Experiment gives unstrained Mg3Sb2 (P-3m1) a thermal conductivity of 2.08 W/(m K) (295 K). When Mg3Sb2 (P-3m1) (+1.5% uniaxial strain along [0001]) is calculated with r²SCAN (remark: doubtful), the c-axis lattice thermal conductivity at 300 K is 1.381 W/m·K.
We ran r²SCAN+D3(BJ)-ATM on Ga2ScMg (P4/mmm) and found that its mean density of states in a window of roughly ±0.2 eV centred on E_F is 0.271 states/eV per atom.
We ran OFR2 on Hf2Mo (I4/mmm) and found that its mean density of states in a window of roughly ±0.2 eV centred on E_F is 1.356 states/eV per atom and its average v_F is 3.400 10⁵ m/s.
We ran PET-OMAD-S (machine-learned potential) on ordered AlAs0.4Sb0.6 (R-3m) and found that its atomic volume is 20.9 Å³ per atom.